Simulation summary

DFT-HSE06 run on iron germanide Fe₃Ge in Pm3̄m, No. 221 finished: density of states N(E) averaged over approximately EF ± 0.4 eV = 0.316 states/eV per atom, spin polarization near the Fermi level = -17.96 %, maximum local spin moment = 2.950 Bohr magnetons [expt.: ordered moment 2.2 μB (for Fe, magnetization and Mossbauer spectroscopy)]
r2SCAN+rVV10 run on titanium gallium nitride Ti₃GaN₂ in P6₃/mmc, No. 194, neutral boron in an interstitial position, 48-site supercell finished: density of states N(E) averaged over approximately EF ± 0.4 eV = 0.415 states/eV per atom
DFT (LDA) run on strontium calcium oxide Sr₅CaO₆ in C2/m, No. 12 (remark: doubtful) finished: average electron effective mass = 0.51 m_e
DFT-PBEsol run on AgGa₄Al₃ intermetallic in C2/m, No. 12, (0 1 0) slab, film thickness 5.8 Å finished: density of states N(E) averaged over approximately EF ± 0.2 eV = 0.388 states/eV per atom
DFT-r2SCAN run on zinc molybdenum fluoride ZnMoF₆ in C2/m, No. 12, freestanding sheet, layer count 1 (remark: doubtful: it includes the strain energy of another functional's geometry) finished: E_form = -2.6 eV/atom
HISS run on Cd₂S₃SeZn₂(112̄0) surface in R3m, No. 160, film thickness 8.0 Å finished: theoretical band gap = 3.2 eV
PBEsol+DMFT run on Ni6Cu7Al in Amm2, Zn substituting for Ni (site 1 of 6), 16.7% Zn finished: highest long-lived on-site d-electron moment in the paramagnetic (PM) phase = 0.264 Bohr magnetons, maximum short-time (τ = 0) d-shell moment = 1.015 Bohr magnetons
DFT-PBEsol run on LaCoGa₆ intermetallic in P4/mmm, No. 123, neutral gallium on the lanthanum site, 32-site supercell finished: density of states N(E) averaged over approximately EF ± 0.4 eV = 0.474 states/eV per atom
DFT-r2SCAN run on zirconium molybdenum aluminum nitride Zr₃MoAl₂N₂ in P3m1, No. 156, (112̄0) slab, film thickness 7.9 Å finished: avg. NN distance rNN = 2.259 angstrom, extent of the slab's atomic coordinates along the surface normal = 6.553 angstrom, minimum nearest-neighbour distance = 1.991 angstrom
DFT-r2SCAN run on RhCu₃Ga₃ intermetallic in P6₃/m, No. 176, (0001) slab, film thickness 8.2 Å finished: electron work function = 4.7 eV
DFT-HSE06 run on TiNb₄ intermetallic in C2/m, No. 12, (1 0 0) slab, film thickness 6.7 Å finished: theoretical band gap = 0.0 eV
MS0 run on BaZnAl₃ intermetallic in I4̄m2, No. 119, (1 0 0) slab, film thickness 13.4 Å finished: electron work function = 3.4 eV
HSE06+D3(BJ) run on tungsten sulfide WS₂ in Pmn2₁, No. 31 finished: density of states N(E) averaged over approximately EF ± 0.4 eV = 0.201 states/eV per atom
DFT-r2SCAN run on BiTeS2O in P4/nmm, neutral O vacancy, 40-atom cell finished: mean outward relaxation of the nearest neighbours around the defect = -0.007 angstrom, maximum host-atom displacement = 0.105 angstrom
rev-vdW-DF2 run on yttrium lutetium oxide YLuO₃ in R3c, No. 161, neutral yttrium on the lutetium site, 30-atom cell, chemical potentials of the pure elements (remark: doubtful: it includes the strain energy of another functional's geometry) finished: energy of formation = 0.0 eV
OFR2 run on tin germanide SnGe₄ in I4₁/a, No. 88, tin-site indium, 1/6 substitution finished: density of states N(E) averaged over approximately EF ± 0.4 eV = 0.157 states/eV per atom
HSEsol run on RhCu₄Al₅ intermetallic, slab model of the (110) surface, approx. thickness: 9 Å, orientation: {310} (parent cubic basis), substitution: Ag for outermost Cu finished: electron work function = 4.2 eV
SevenNet-l3i5+D3(BJ) (machine-learned potential) run on ScGa2AlO6 in C2/c finished: K0 = 168 GPa
r2SCAN+rVV10 run on platinum palladium silicide PtPdSi₂ in P2₁/m, No. 11, (0 1 0) slab, film thickness 7.1 Å (remark: doubtful: it includes the strain energy of another functional's geometry) finished: γ_surf = 1.8 J m⁻²
BEEF-vdW run on V₂Ir₃Al intermetallic in P4/mmm, No. 123, aluminum-site cadmium, 1/4 substitution finished: density of states N(E) averaged over approximately EF ± 0.4 eV = 0.873 states/eV per atom
optB88-vdW run on barium aluminum germanide BaAlGe in P6₃/mmc, No. 194, barium-site rubidium (site 1 of 2), 1/16 substitution (remark: doubtful: it includes the strain energy of another functional's geometry) finished: ΔE_sub = 1.2 eV
r2SCAN+D3(BJ) run on Hf₂SSe₃ in P3m1, No. 156, neutral selenium on the sulfur site, 24-site supercell finished: mean outward relaxation of the nearest neighbours around the defect = 0.028 angstrom, maximum host-atom displacement = 0.030 angstrom
sX-LDA run on BeSSe₂Zn₂ in Imm2, No. 44 finished: theoretical band gap = 2.9 eV
DFT-HSE06 run on InSeO3F in P-1 finished: theoretical smallest direct gap = 5.303 eV